{"formula": "AlNi3Hf3GeAs", "sg": "C2221, No. 20", "xc": "Meep, on r2SCAN with the gap of HSE06", "transmittance of the wire-grid polariser at a wavelength of 365 nm [%]": 58}
{"formula": "ThPo7O16", "sg": "Fm-3m, No. 225", "xc": "r2SCAN meta-GGA", "modulus of rigidity (G) [GPa]": 83, "E-modulus [GPa]": 216}
{"formula": "Cd4MgS5", "sg": "I-4, No. 82", "xc": "HSE06 hybrid DFT", "theoretical VBM–CBM gap [eV]": 2.59}
{"formula": "BiLiTe2O8", "sg": "C2/c, No. 15", "xc": "HSE06 hybrid DFT", "theoretical VBM–CBM gap [eV]": 2.81}
{"formula": "manganese(II) molybdate", "sg": "I41/a, No. 88", "xc": "r2SCAN+U", "ΔHf [eV per atom]": -2.03, "expt.": "MnMoO4 (monoclinic, C2/m): formation enthalpy = -1191.6 kJ/mol (298 K)"}
{"formula": "Tl2Pb2Cu2GeSiO8", "sg": "P21", "xc": "r2SCAN+U", "bulk elastic modulus [GPa]": 18}
{"formula": "Bi3Li4", "sg": "Immm, No. 71", "xc": "DFT-LDA", "net spin moment [μB/atom]": 0.00}
{"formula": "GaAsSe", "sg": "R-3m, No. 166", "xc": "r2SCAN+rVV10", "modulus of rigidity (G) [GPa]": 20, "E-modulus [GPa]": 48}
{"formula": "GeSi2O6", "sg": "C2", "xc": "G₀W₀@r2SCAN (with r2SCAN's spin-orbit coupling added)", "theoretical difference between the direct and fundamental band gaps (G0W0+SOC) [eV]": 0.22}
{"formula": "BaCoS2O8", "sg": "P4/ncc, No. 130", "xc": "r2SCAN+U", "mean atomic volume [Å3/atom]": 13.6}
{"formula": "La3Mg2TaO9", "sg": "P21/c", "xc": "r2SCAN meta-GGA", "ΔHf [eV per atom]": -3.47}
{"formula": "tantalum(IV) carbide", "sg": "P63/mmc, No. 194", "xc": "r2SCAN+rVV10", "bulk elastic modulus [GPa]": 345, "expt.": "TaC (Fm-3m): bulk modulus = 344 GPa (room-temperature experiment of Brown et al. 1966)"}
{"formula": "ZrScH6", "sg": "Pm-3, No. 200", "xc": "r2SCAN meta-GGA", "ΔHf [eV per atom]": -0.47}
{"formula": "ZnMgO2", "sg": "R-3m, No. 166", "xc": "r2SCAN meta-GGA", "mean atomic volume [Å3/atom]": 9.5}
{"formula": "Ba2TiNb2WO12", "sg": "P1", "case": "(010) surface", "xc": "r2SCAN+rVV10", "remark": "may be polar", "surface energy [J/m2]": 1.04}
{"formula": "CoScTe", "sg": "F-43m", "xc": "DFT (PBEsol)", "mean atomic volume [Å3/atom]": 17.8}